Relaxed structures from a DFT study of Zr on Si's site in HfSiO4 (I41/amd)

They can include metastable forms and reference structures, such as a clean host or a free molecule. Learned potentials proposed many of the starting structures, and made any amorphous part.

A periodic cell (Hf16O64Si15Zr, charge +1, net moment 1 μB), relaxed in DD-RSH-CAM with forces of up to 0.17 eV/Å left:
96
Lattice="6.5812 -6.5812 5.9708 6.5812 6.5812 5.9708 -6.5812 -6.5812 5.9708" pbc="T T T"
O -1.194 -1.602 2.636
O 1.193 -1.599 2.635
Si 0 -1.629 3.726
Hf 3.356 1.644 3.812
O 3.307 -2.856 4.158
O 3.306 -0.444 4.155
O 0.002 -2.845 4.787
O -0.001 -0.426 4.807
Hf 0.001 -4.93 5.231
Si 3.293 -1.647 5.226
O -2.109 -4.933 5.649
O 2.114 -4.934 5.648
O -4.546 -4.989 5.683
O 4.553 -4.99 5.689
O 4.527 1.639 5.67
O 2.108 1.64 5.766
O 2.09 -1.646 6.297
O 4.5 -1.623 6.29
Hf 6.582 -1.587 6.633
Hf 6.582 4.755 6.645
Si -3.308 -4.944 6.731
Si 3.31 -4.944 6.732
Hf 0.001 -1.661 6.7
O 6.587 -3.595 6.84
Si 3.335 1.642 6.774
O 6.579 -6.276 6.893
O 0.001 -6.126 7.105
O 0.001 -3.735 7.11
O 6.581 0.432 7.149
O 6.582 2.806 7.151
O -3.341 -6.142 7.808
O 3.341 -6.142 7.809
O -3.34 -3.737 7.798
O 3.34 -3.737 7.798
O 3.351 0.435 7.838
O 3.364 2.854 7.832
Hf -3.29 -8.221 8.214
Hf 3.291 -8.222 8.214
Si 0 -4.932 8.189
Hf 3.296 -1.658 8.21
Si 6.582 1.611 8.237
Zr 6.579 -4.81 8.266
O -1.21 -8.157 8.57
O 1.21 -8.158 8.57
O -1.207 -1.693 8.59
O 1.208 -1.693 8.59
O 5.381 -1.707 8.624
O 7.784 -1.704 8.625
O -1.195 -4.939 9.269
O 1.195 -4.939 9.271
O 5.384 1.633 9.31
O 7.78 1.633 9.31
O 5.247 -4.898 9.547
O 7.914 -4.903 9.544
Si 0 -8.17 9.623
Si 0.001 -1.666 9.654
Si 6.582 -1.65 9.699
Hf 3.315 1.637 9.716
Hf 9.848 1.637 9.715
Hf 3.225 -4.937 9.784
O 3.275 -9.437 10.129
O 3.277 -7.025 10.126
O 3.249 -2.854 10.133
O 9.913 -2.854 10.133
O 3.284 -0.444 10.122
O 9.881 -0.443 10.123
O 0 -9.401 10.622
O 0 -6.994 10.738
O 0 -2.88 10.747
O 0.001 -0.446 10.673
O 6.583 -2.851 10.786
O 6.581 -0.437 10.763
Hf 0.002 -11.453 11.03
Si 3.289 -8.228 11.197
Hf 0 -4.955 11.177
Si 3.277 -1.645 11.194
Si 9.887 -1.645 11.194
Hf 6.581 -4.933 11.324
O 2.054 -4.942 11.641
O 4.473 -4.942 11.738
O 2.082 -8.202 12.261
O 4.493 -8.228 12.268
O 2.061 -1.644 12.261
O 4.477 -1.649 12.268
O 8.686 -1.648 12.268
O 11.102 -1.645 12.261
Si 3.246 -4.939 12.745
Hf 6.582 -1.62 12.655
O 6.581 -6.15 13.131
O 6.581 -3.711 13.122
O 3.231 -6.145 13.81
O 3.216 -3.727 13.803
Hf 3.286 -8.239 14.18
Si 6.581 -4.927 14.17
O 5.362 -4.918 15.222
O 7.802 -4.918 15.221

A periodic cell (Hf16O64Si15Zr, charge -4, net moment 2 μB), relaxed in DD-RSH-CAM:
96
Lattice="6.5812 -6.5812 5.9708 6.5812 6.5812 5.9708 -6.5812 -6.5812 5.9708" pbc="T T T"
O 1.155 -1.436 2.677
O -1.302 -1.732 2.759
Si -0.045 -1.63 3.742
Hf 3.342 1.687 3.844
O 3.105 -2.733 4.04
O 3.327 -0.387 4.181
O 0.062 -2.86 4.798
O 0.003 -0.475 4.869
Si 3.285 -1.631 5.203
Hf 0.132 -4.954 5.253
O 4.425 -4.354 5.36
O -4.391 -4.832 5.592
O 2.242 -5.088 5.688
O -1.993 -4.952 5.692
O 4.546 1.67 5.694
O 2.137 1.637 5.796
O 2.113 -1.666 6.312
O 4.501 -1.641 6.257
O 5.214 -5.94 6.692
Si 3.678 -5.072 6.693
Si -3.244 -4.879 6.712
Hf 6.594 -1.747 6.68
Hf 0.025 -1.645 6.71
Hf 6.465 5.259 6.689
Si 3.36 1.623 6.798
O 6.591 -3.673 7.022
O 0.035 -6.15 7.141
O 0.084 -3.747 7.124
O 6.613 0.435 7.169
O 6.641 2.866 7.154
O -3.42 -6.084 7.784
O 3.498 -3.812 7.789
O -3.227 -3.683 7.791
O 3.392 0.389 7.827
O 3.159 -6.18 7.875
O 3.325 2.82 7.87
Zr 6.896 -5.532 8.034
Hf -3.365 -8.182 8.179
Hf 3.261 -8.215 8.239
Si 0.056 -4.942 8.222
Hf 3.335 -1.729 8.192
Si 6.6 1.665 8.214
O -1.249 -8.179 8.619
O 1.17 -8.2 8.595
O -1.182 -1.673 8.564
O 1.237 -1.681 8.604
O 5.386 -1.647 8.627
O 7.817 -1.661 8.678
O -1.192 -4.956 9.236
O 1.231 -4.918 9.302
O 7.799 1.648 9.322
O 5.408 1.652 9.314
O 5.373 -5.034 9.477
O 7.973 -4.826 9.584
Si -0.023 -8.163 9.68
Hf 3.397 -4.968 9.693
Si 0.009 -1.692 9.661
Si 6.581 -1.653 9.702
Hf 3.308 1.638 9.735
Hf 9.89 1.72 9.716
O 3.266 -9.433 10.146
O 3.3 -2.855 10.115
O 9.906 -2.815 10.126
O 3.287 -0.453 10.13
O 9.938 -0.423 10.142
O 3.258 -7.033 10.17
O 0.051 -9.365 10.71
O -0.003 -6.962 10.748
O -0.02 -2.924 10.659
O -0.048 -0.465 10.672
O 6.527 -2.821 10.809
O 6.576 -0.435 10.769
Si 3.289 -8.239 11.217
Hf 0.06 -4.892 11.233
Hf 6.595 -4.924 11.178
Si 3.26 -1.655 11.195
Si 9.839 -1.63 11.209
Hf -0.071 -11.507 11.26
O 2.109 -4.932 11.624
O 4.519 -4.918 11.724
O 8.596 -1.657 12.229
O 2.109 -8.221 12.308
O 4.517 -8.239 12.257
O 2.067 -1.675 12.264
O 10.971 -1.749 12.325
O 4.469 -1.622 12.272
Si 3.282 -4.927 12.719
Hf 6.555 -1.652 12.686
O 6.636 -6.162 13.099
O 6.6 -3.719 13.119
O 3.246 -6.148 13.765
O 3.242 -3.702 13.768
Hf 3.302 -8.208 14.195
Si 6.607 -4.953 14.169
O 5.332 -4.989 15.119
O 7.818 -4.958 15.221

A periodic cell (Hf16O64Si15Zr, charge -3, net moment 3 μB), relaxed in DD-RSH-CAM with forces of up to 0.30 eV/Å left:
96
Lattice="6.5812 -6.5812 5.9708 6.5812 6.5812 5.9708 -6.5812 -6.5812 5.9708" pbc="T T T"
O -1.284 -1.737 2.729
O 1.139 -1.441 2.658
Si -0.045 -1.642 3.748
Hf 3.332 1.689 3.844
O 3.09 -2.729 4.037
O 3.323 -0.388 4.179
O 0.057 -2.868 4.798
O 0.003 -0.483 4.865
Si 3.28 -1.629 5.205
Hf 0.128 -4.954 5.263
O 4.408 -4.328 5.355
O -4.432 -4.882 5.619
O 2.243 -5.083 5.688
O -2.013 -4.954 5.685
O 4.548 1.68 5.698
O 2.138 1.647 5.781
O 2.111 -1.668 6.319
O 4.5 -1.639 6.257
O 5.252 -5.927 6.667
Si 3.688 -5.069 6.687
Si -3.254 -4.881 6.713
Hf 6.592 -1.737 6.691
Hf 0.025 -1.642 6.725
Hf 6.447 5.017 6.696
Si 3.356 1.628 6.796
O 6.602 -3.68 7.004
O 0.03 -6.14 7.146
O 0.076 -3.738 7.129
O 6.61 0.458 7.154
O 6.629 2.887 7.176
O -3.44 -6.088 7.787
O 3.509 -3.818 7.791
O -3.225 -3.686 7.791
O 3.377 0.394 7.829
O 3.188 -6.186 7.861
O 3.318 2.822 7.873
Zr 6.944 -5.587 7.965
Hf -3.351 -8.188 8.184
Hf 3.248 -8.221 8.244
Si 0.057 -4.931 8.225
Hf 3.336 -1.727 8.195
Si 6.589 1.659 8.224
O -1.251 -8.164 8.613
O 1.167 -8.192 8.594
O 1.238 -1.677 8.626
O -1.171 -1.638 8.606
O 5.391 -1.644 8.619
O 7.818 -1.648 8.67
O -1.182 -4.937 9.256
O 1.236 -4.902 9.306
O 5.399 1.649 9.315
O 7.792 1.649 9.319
O 5.413 -5.07 9.434
O 7.952 -4.858 9.556
Si -0.029 -8.146 9.67
Hf 3.422 -4.968 9.684
Si 0.026 -1.647 9.697
Si 6.584 -1.649 9.699
Hf 3.302 1.628 9.739
Hf 9.872 1.72 9.711
O 3.308 -2.861 10.116
O 9.889 -2.814 10.12
O 3.283 -0.459 10.131
O 3.263 -9.441 10.159
O 3.271 -7.04 10.162
O 9.947 -0.418 10.152
O 0.028 -9.352 10.697
O 0 -6.958 10.748
O -0.026 -2.868 10.738
O 6.532 -2.822 10.799
O 0.025 -0.446 10.752
O 6.576 -0.435 10.772
Hf -0.113 -11.427 11.203
Si 3.293 -8.239 11.223
Hf 0.057 -4.911 11.214
Hf 6.599 -4.927 11.159
Si 3.259 -1.662 11.196
Si 9.836 -1.634 11.206
O 2.099 -4.928 11.63
O 4.515 -4.924 11.696
O 8.606 -1.65 12.239
O 2.107 -8.214 12.306
O 4.518 -8.236 12.271
O 10.979 -1.788 12.316
O 2.06 -1.683 12.27
O 4.464 -1.619 12.275
Si 3.286 -4.927 12.71
Hf 6.554 -1.646 12.676
O 6.635 -6.155 13.101
O 6.588 -3.711 13.115
O 3.264 -6.142 13.768
O 3.253 -3.704 13.764
Hf 3.307 -8.206 14.2
Si 6.607 -4.942 14.163
O 5.347 -4.978 15.146
O 7.809 -4.937 15.228

A periodic cell (Hf16O64Si15Zr, charge +4, net moment 2 μB), relaxed in HSE06 with forces of up to 0.34 eV/Å left:
96
Lattice="6.5812 -6.5812 5.9708 6.5812 6.5812 5.9708 -6.5812 -6.5812 5.9708" pbc="T T T"
O 1.157 -1.586 2.628
O -1.243 -1.701 2.669
Si -0.029 -1.64 3.75
Hf 3.412 1.543 3.881
O 3.245 -2.893 4.122
O 3.227 -0.481 4.167
O 0 -2.85 4.819
O -0.05 -0.403 4.809
Hf 0.026 -4.92 5.219
Si 3.191 -1.7 5.216
O -2.151 -4.976 5.573
O 4.481 -5.017 5.612
O 2.067 -4.918 5.653
O 2.172 1.619 5.723
O 4.582 1.599 5.688
O -4.742 -4.912 6.155
O 2.022 -1.703 6.332
O 4.412 -1.633 6.269
Hf 6.401 -1.509 6.552
Si 3.281 -4.957 6.713
Hf -0.018 -1.637 6.736
Hf 6.56 4.78 6.749
Si -3.203 -5.05 6.752
Si 3.381 1.621 6.771
O 6.263 -3.605 6.928
O -0.037 -6.115 7.107
O -0.062 -3.697 7.135
O 6.66 0.433 7.118
O 6.614 2.819 7.122
O 6.094 -6.05 7.606
O 3.256 -6.159 7.817
O -3.227 -3.761 7.816
O 3.363 -3.771 7.828
O 3.348 0.411 7.83
O 3.365 2.841 7.818
O -3.177 -6.187 7.866
Zr 7.849 -3.789 7.942
Hf -3.306 -8.268 8.189
Hf 3.252 -8.254 8.214
Si -0.037 -4.913 8.188
Hf 3.252 -1.667 8.232
Si 6.633 1.617 8.214
O -1.238 -8.181 8.565
O 1.193 -8.156 8.565
O 5.59 -5.632 8.59
O 7.771 -1.847 8.647
O 5.342 -1.557 8.586
O 1.209 -1.586 8.679
O -1.175 -1.542 8.684
O -1.191 -4.907 9.318
O 1.181 -4.904 9.273
O 5.418 1.63 9.275
O 7.832 1.634 9.282
O 7.862 -4.953 9.451
Si -0.023 -8.146 9.611
Hf 3.371 1.623 9.635
Hf 3.13 -4.96 9.687
Si 6.49 -1.649 9.707
Hf 9.87 1.641 9.673
Si 0.031 -1.541 9.787
O 3.224 -9.499 10.147
O 3.27 -2.867 10.103
O 9.896 -2.879 10.105
O 9.846 -0.444 10.098
O 3.215 -7.054 10.153
O 3.219 -0.413 10.156
O -0.033 -9.357 10.665
O -0.031 -6.953 10.721
O 6.465 -2.935 10.692
O 0.003 -2.817 10.798
O 6.607 -0.447 10.764
O 0.006 -0.368 10.944
Hf -0.102 -11.37 11.09
Si 3.229 -8.288 11.224
Hf 0.046 -4.891 11.182
Si 3.258 -1.656 11.195
Si 9.863 -1.667 11.191
Hf 6.731 -4.948 11.307
O 4.559 -4.957 11.441
O 2.113 -4.927 11.589
O 4.489 -1.651 12.241
O 2.018 -8.404 12.341
O 4.465 -8.232 12.295
O 2.055 -1.656 12.294
O 8.642 -1.692 12.25
O 11.075 -1.635 12.28
Si 3.39 -4.927 12.605
Hf 6.556 -1.62 12.66
O 6.643 -6.128 13.131
O 6.654 -3.71 13.108
O 3.348 -6.137 13.702
O 3.37 -3.74 13.706
Hf 3.433 -8.112 14.213
Si 6.648 -4.909 14.199
O 5.393 -4.912 15.23
O 7.824 -4.91 15.33

A periodic cell (Hf16O64Si15Zr, charge +4), relaxed in DD-RSH-CAM with forces of up to 0.41 eV/Å left:
96
Lattice="6.5812 -6.5812 5.9708 6.5812 6.5812 5.9708 -6.5812 -6.5812 5.9708" pbc="T T T"
O 1.154 -1.601 2.632
O -1.237 -1.7 2.671
Si -0.028 -1.641 3.747
Hf 3.405 1.546 3.892
O 3.244 -2.885 4.128
O 3.231 -0.482 4.171
O 0 -2.843 4.819
O -0.047 -0.41 4.806
Hf 0.026 -4.92 5.225
Si 3.193 -1.695 5.216
O -2.164 -4.973 5.577
O 4.474 -5.003 5.62
O 2.072 -4.921 5.659
O 2.172 1.618 5.734
O 4.571 1.601 5.694
O -4.735 -4.908 6.161
O 2.027 -1.696 6.326
O 4.405 -1.629 6.267
Hf 6.396 -1.507 6.536
Si 3.282 -4.95 6.72
Hf -0.012 -1.637 6.736
Hf 6.56 4.773 6.742
Si -3.21 -5.047 6.754
Si 3.377 1.623 6.777
O 6.27 -3.589 6.904
O -0.038 -6.106 7.108
O -0.062 -3.703 7.136
O 6.649 0.437 7.125
O 6.609 2.808 7.13
O 6.177 -6.081 7.525
O 3.278 -6.147 7.822
O -3.239 -3.77 7.819
O 3.347 -3.771 7.832
O 3.351 0.42 7.833
O 3.368 2.836 7.821
O -3.184 -6.18 7.864
Zr 7.844 -3.795 7.944
Hf -3.303 -8.268 8.192
Hf 3.254 -8.253 8.217
Si -0.042 -4.913 8.188
Hf 3.248 -1.662 8.233
Si 6.63 1.612 8.22
O 5.637 -5.683 8.485
O -1.232 -8.175 8.561
O 1.188 -8.149 8.566
O 5.345 -1.567 8.594
O 7.757 -1.859 8.651
O -1.169 -1.551 8.683
O 1.203 -1.597 8.679
O -1.193 -4.908 9.312
O 1.169 -4.907 9.272
O 5.425 1.629 9.283
O 7.826 1.629 9.285
O 7.854 -4.942 9.474
Si -0.024 -8.144 9.606
Hf 3.374 1.627 9.629
Hf 3.118 -4.955 9.698
Si 6.488 -1.655 9.712
Hf 9.873 1.648 9.676
Si 0.031 -1.549 9.782
O 3.262 -2.856 10.106
O 9.899 -2.868 10.11
O 9.852 -0.446 10.103
O 3.229 -9.487 10.152
O 3.214 -7.058 10.155
O 3.225 -0.42 10.156
O -0.039 -9.352 10.649
O -0.035 -6.955 10.712
O 6.466 -2.927 10.702
O 0.004 -2.819 10.797
O 6.604 -0.458 10.767
O 0.006 -0.38 10.927
Hf -0.102 -11.368 11.084
Si 3.229 -8.282 11.227
Hf 0.033 -4.898 11.185
Si 3.257 -1.654 11.196
Si 9.867 -1.665 11.192
Hf 6.728 -4.948 11.327
O 4.545 -4.953 11.451
O 2.111 -4.928 11.595
O 4.48 -1.647 12.241
O 2.026 -8.389 12.34
O 4.461 -8.233 12.295
O 2.063 -1.66 12.295
O 8.653 -1.68 12.251
O 11.07 -1.64 12.281
Si 3.384 -4.926 12.609
Hf 6.559 -1.62 12.667
O 6.642 -6.122 13.14
O 6.652 -3.718 13.116
O 3.346 -6.128 13.704
O 3.358 -3.746 13.708
Hf 3.439 -8.107 14.215
Si 6.647 -4.909 14.204
O 5.398 -4.908 15.232
O 7.819 -4.906 15.329

A periodic cell (Hf16O64Si15Zr, charge -3, atomic moments summing to 0.8 μB), relaxed in r2SCAN:
96
Lattice="6.5812 -6.5812 5.9708 6.5812 6.5812 5.9708 -6.5812 -6.5812 5.9708" pbc="T T T"
O -1.178 -1.548 2.649
O 1.247 -1.686 2.653
Si 0.034 -1.69 3.735
Hf 3.267 1.625 3.783
O 3.298 -0.455 4.115
O 3.286 -2.893 4.152
O -0.023 -2.943 4.768
O 0.063 -0.508 4.844
Hf -0.03 -5.057 5.196
Si 3.278 -1.656 5.201
O 2.048 -4.97 5.639
O 4.471 -4.989 5.598
O -4.504 -4.887 5.622
O -2.086 -4.929 5.647
O 2.142 1.595 5.712
O 4.564 1.637 5.653
O 2.073 -1.657 6.28
O 4.494 -1.606 6.256
Hf 6.611 4.881 6.617
Si -3.312 -4.942 6.723
Si 3.275 -4.931 6.7
Hf -0.014 -1.666 6.68
Hf 6.546 -1.684 6.72
Si 3.359 1.659 6.745
O 6.653 -6.312 6.849
O 6.42 -3.691 6.961
O 0.004 -6.159 7.095
O 0.004 -3.747 7.104
O 6.603 0.417 7.108
O 6.565 2.851 7.168
O 3.338 -3.678 7.725
O -3.307 -6.185 7.758
O 3.395 -6.13 7.782
O -3.315 -3.743 7.816
O 3.313 0.454 7.829
O 3.345 2.894 7.806
Hf -3.276 -8.246 8.19
Hf 3.323 -8.17 8.238
Si 0.032 -4.95 8.205
Hf 3.304 -1.619 8.185
Si 6.575 1.602 8.2
Zr 6.177 -5.124 8.373
O 1.188 -1.685 8.542
O 5.329 -1.469 8.543
O -1.229 -8.184 8.62
O 1.235 -8.194 8.626
O 7.71 -1.842 8.62
O -1.267 -1.737 8.594
O -1.214 -4.969 9.256
O 1.248 -4.976 9.27
O 5.355 1.617 9.283
O 7.785 1.571 9.292
O 7.856 -5.017 9.449
Si -0.017 -1.709 9.623
Si -0.001 -8.225 9.677
Hf 3.611 -4.838 9.703
O 5.568 -3.54 9.724
Si 6.446 -1.993 9.732
Hf 9.865 1.614 9.7
Hf 3.284 1.668 9.709
O 3.294 -9.419 10.118
O 3.291 -6.984 10.123
O 3.162 -2.776 10.057
O 9.83 -0.464 10.099
O 9.873 -2.88 10.156
O 3.267 -0.372 10.152
O 0.009 -0.466 10.627
O -0.001 -9.47 10.687
O 0.021 -2.903 10.736
O 6.442 -0.567 10.74
O 0.003 -7.03 10.772
O 7.184 -2.778 11.059
Hf 0 -11.542 11.179
Si 3.279 -8.195 11.194
Hf 0.065 -4.98 11.158
Hf 6.614 -4.842 11.194
Si 3.296 -1.628 11.178
Si 9.878 -1.648 11.214
O 2.023 -4.926 11.707
O 4.501 -4.924 11.672
O 4.524 -1.722 12.243
O 11.138 -1.68 12.234
O 2.061 -8.228 12.276
O 4.487 -8.239 12.272
O 2.103 -1.679 12.274
O 8.768 -1.47 12.387
Si 3.267 -4.956 12.709
Hf 6.655 -1.651 12.68
O 6.565 -6.177 13.125
O 6.51 -3.683 13.219
O 3.273 -6.187 13.781
O 3.286 -3.751 13.809
Hf 3.208 -8.269 14.196
Si 6.563 -4.962 14.19
O 7.806 -4.943 15.242
O 5.345 -4.995 15.267
